Within r2SCAN meta-GGA, W$_{3}$MoO$_{12}$ (I4mm) (-0.75% biaxial strain in the (100) plane) is found to have a calculated direct band gap of 0.711 eV.
Within r²SCAN+D3(BJ), trigonal Se (P3221) (+2% biaxial strain in the (11-20) plane) is found to have a calculated band gap of 0.53 eV. When unstrained Se (hexagonal (grey, metallic), P3121) is measured, the band gap is 1.79 eV (300 K).
Within DFT (PBE), Hf$_{4}$Zr$_{2}$CS$_{5}$ (Cm) is found to have a volume of 16.9 Å3/atom.
Zr$_{2}$MoN$_{3}$ (I4/mmm) was studied in MACE-MPA-0 (machine-learned potential), where its volume equals 11.7 Å3/atom.
Fe$_{7}$PtMnNi$_{5}$ (P4mm) was studied in DFT (PBEsol) (remark: doubtful), where its magnetic moment per atom equals 1.35 μB/atom.
Hf$_{4}$CN$_{2}$ (Cmme) (-0.8% biaxial strain in the (001) plane) was studied in DFT (PBEsol), where its electronic density of states near the Fermi level (within about 0.4 eV) equals 0.468 states/eV per atom, its energy relative to the unstrained structure equals 2.322 meV atom⁻¹ and its mean in-plane stress σ$_{∥}$ (positive = tensile) equals -3.427 GPa.
L12 YPt$_{3}$ (Pm-3m) was studied in PW91, where its volume equals 17.5 Å3/atom. When it is measured, the volume is 16.93 Å³/atom (diffraction).
A sheet of NiO was studied in DFT (PBEsol), where its electronic density of states near the Fermi level (within about 0.4 eV) equals 0.910 states/eV per atom, its degree of spin polarisation around E$_{F}$ equals -40.12 %, its max. Γ phonon freq. (computed cell) equals 597.8 cm-1 and its largest local magnetic moment (spin contribution) equals 0.852 μB.
Cu4SSeTe2 (P3m1) was studied in DFT (PBE), where its ρ$_{calc}$ equals 5.826 g/cm³, its average nearest-neighbor distance ⟨d$_{NN}$⟩ equals 2.381 Å, its a equals 3.885 Å, its lattice parameter c equals 13.53 Å and its mean distance d$_{avg}$ of the 4 nearest atoms from the Cu site equals 2.447 Å.
ZrTi9Ge6 (Amm2) (at 3 GPa) was studied in DFT (PBE), where its electronic density of states near the Fermi level (within about 0.4 eV) equals 0.740 states/eV per atom.
Mn$_{3}$Sb (Pm-3m) was studied in DFT (PBE), where its magnetic moment per atom equals 1.51 μB/atom.
Within r2SCAN meta-GGA, Ta$_{2}$TiCN$_{2}$ (Pm) is found to have a mean distance d$_{avg}$ of the 6 nearest atoms from the Ti site of 2.154 Å.
Within DFT-LDA, GeVCSn (P3m1) is found to have a formation energy of 0.42 eV per atom.
MgN$_{2}$ (I4/mmm) was studied in DFT (PBE), where its volume equals 10.1 Å3/atom.
Within PET-OMat-S (machine-learned potential), Ni$_{2}$Ag$_{3}$Cu$_{11}$ (P3m1) is found to have a single-crystal elastic constant C44 of 37.05 GPa.
Within DFT (PBEsol), Sc$_{6}$GaN$_{7}$ (R-3m) is found to have a volume of 10.9 Å3/atom.
CdHgZnTe3 (Imm2) (-3% biaxial strain in the (001) plane) was studied in r2SCAN meta-GGA, where its a equals 4.384 Å, its lattice constant b equals 4.393 Å, its lattice parameter c equals 20.07 Å, its ρ$_{calc}$ equals 6.542 g/cm³, its average nearest-neighbor distance ⟨d$_{NN}$⟩ equals 2.731 Å and its minimum first-shell distance around Te equals 2.652 Å.
RuGe$_{2}$ (Fm-3m) was studied in PET-OMat-S (machine-learned potential), where its bulk modulus B$_{0}$ equals 123 GPa.
Within PBE+D3, rhombohedral Sb (R-3m) (-2.4% biaxial strain in the (0001) plane) is found to have a calculated band gap of 0.00 eV. In experiments on unstrained Sb (amorphous), the band gap is 0.1 eV.
Nb2Ti6Si7Ge (Pmmm) was studied in DFT-LDA, where its electronic density of states near the Fermi level (within about 0.4 eV) equals 0.619 states/eV per atom.
Within DFT-LDA, MoCu$_{5}$ (Cm) is found to have a ρ$_{calc}$ of 9.767 g/cm³, an average nearest-neighbor distance ⟨d$_{NN}$⟩ of 2.472 Å, an a of 9.667 Å, a lattice constant b of 2.492 Å, a lattice parameter c of 6.074 Å and a lattice parameter β (conventional cell) of 106.0 deg.
perovskite NaMoO$_{3}$ was studied in PET-MAD-S 1.6 (machine-learned potential), where its volume equals 11.5 Å3/atom.
Within DFT-LDA, NbAl$_{2}$ (I4/mmm) (at 6 GPa) is found to have an electronic density of states near the Fermi level (within about 0.2 eV) of 0.696 states/eV per atom and an avg. Fermi velocity v$_{F}$ of 4.572 10⁵ m/s.
Within DFT (PBEsol), InCu$_{7}$O$_{4}$ (C2/m) is found to have a calculated direct band gap of 0.451 eV.